{"compound": "rhombohedral Zn2Hg6SeSTe6", "space_group": "R3m", "method": "DFT-PBEsol", "crystallographic density D_x [g/cm³]": 7.425, "mean nearest-neighbor separation [Å]": 2.595, "a [Å]": 8.885, "unit-cell edge length c [Å]": 21.70, "mean distance between the zinc site and the 4 closest atoms [Å]": 2.590}
{"compound": "cubic Ba2SnTiO6", "space_group": "Fm-3m", "system": "(001) plane strained biaxially by -1%", "method": "DFT-PBE", "crystallographic density D_x [g/cm³]": 6.561, "mean nearest-neighbor separation [Å]": 2.173, "shortest bond length from Ti to its first coordination sphere [Å]": 1.976, "longest Ti–neighbour distance in the first coordination sphere [Å]": 2.013, "out-of-plane strain ε_⊥ for the (001) orientation [%]": 0.723}
{"compound": "PtMn3", "space_group": "Pm-3m", "method": "DFT-PBE", "remark": "not the ground state", "crystallographic density D_x [g/cm³]": 12.33, "mean nearest-neighbor separation [Å]": 2.578, "a [Å]": 3.646, "mean distance between the manganese site and the 12 closest atoms [Å]": 2.578, "expt.": "a = 3.836 Å (L1_2)"}
{"compound": "orthorhombic Mg2Cd3S4Se", "space_group": "Imm2", "method": "DFT-PBEsol", "crystallographic density D_x [g/cm³]": 5.086, "mean nearest-neighbor separation [Å]": 2.644, "a [Å]": 3.793, "b [Å]": 5.372, "unit-cell edge length c [Å]": 19.01, "mean distance between the cadmium site and the 6 closest atoms [Å]": 2.701}
{"compound": "tetragonal ordered ZnSe0.8Te0.2", "space_group": "I-4m2", "method": "DFT-PBEsol", "crystallographic density D_x [g/cm³]": 5.450, "mean nearest-neighbor separation [Å]": 2.467, "a [Å]": 4.056, "unit-cell edge length c [Å]": 28.54, "mean distance between the zinc site and the 4 closest atoms [Å]": 2.481}
{"compound": "CdAs", "space_group": "P63mc", "method": "DFT-PBE", "crystallographic density D_x [g/cm³]": 5.689, "mean nearest-neighbor separation [Å]": 2.610, "a [Å]": 3.969, "unit-cell edge length c [Å]": 8.017, "shortest Cd nearest-neighbor distance [Å]": 2.610, "expt.": "CdAs (orthorhombic, Pbca): density = 6.63 g/cm³"}
{"compound": "orthorhombic K2CuF4", "space_group": "Fmmm", "method": "DFT-PBEsol", "remark": "not the ground state", "crystallographic density D_x [g/cm³]": 3.423, "mean nearest-neighbor separation [Å]": 2.173, "a [Å]": 5.737, "b [Å]": 5.737, "unit-cell edge length c [Å]": 12.84, "mean distance between the copper site and the 6 closest atoms [Å]": 2.013, "expt.": "K2CuF4 (tetragonal): density = 3.31 g/cm³ (298 K, X-ray density)"}
{"compound": "beta-Ge3N4", "space_group": "P63/m", "method": "DFT-PBEsol", "crystallographic density D_x [g/cm³]": 5.248, "mean nearest-neighbor separation [Å]": 1.837, "a [Å]": 8.056, "unit-cell edge length c [Å]": 3.084, "mean distance between the germanium site and the 4 closest atoms [Å]": 1.841, "expt.": "a = 8.028, c = 3.077 Å (β); Ge3N4 (rhombohedral, R-3): density = 5.25 g/cm³ (pycnometry)"}
{"compound": "TaTiWC3", "space_group": "Imm2", "method": "DFT-PBE", "crystallographic density D_x [g/cm³]": 11.71, "mean nearest-neighbor separation [Å]": 2.182, "a [Å]": 3.108, "b [Å]": 4.387, "unit-cell edge length c [Å]": 9.330, "mean distance between the titanium site and the 6 closest atoms [Å]": 2.185}
{"compound": "cubic LiRuGa2", "space_group": "Fm-3m", "method": "DFT-PBEsol", "crystallographic density D_x [g/cm³]": 7.684, "mean nearest-neighbor separation [Å]": 2.590, "a [Å]": 5.981, "mean distance between the ruthenium site and the 8 closest atoms [Å]": 2.590, "expt.": "a = 6.077 Å (diffraction)"}
{"compound": "monoclinic Pt4S3Se3Te2", "space_group": "Pm", "method": "PBE+D3(BJ)", "crystallographic density D_x [g/cm³]": 9.203, "mean nearest-neighbor separation [Å]": 2.475, "a [Å]": 6.279, "b [Å]": 3.696, "unit-cell edge length c [Å]": 11.08, "lattice parameter β (conventional cell) [degrees]": 106.2}
{"compound": "orthorhombic Ag2GeO3", "space_group": "Cmc2_1", "method": "DFT-PBEsol", "crystallographic density D_x [g/cm³]": 6.647, "mean nearest-neighbor separation [Å]": 1.925, "a [Å]": 9.669, "b [Å]": 6.735, "unit-cell edge length c [Å]": 5.161, "mean distance between the silver site and the 4 closest atoms [Å]": 2.399}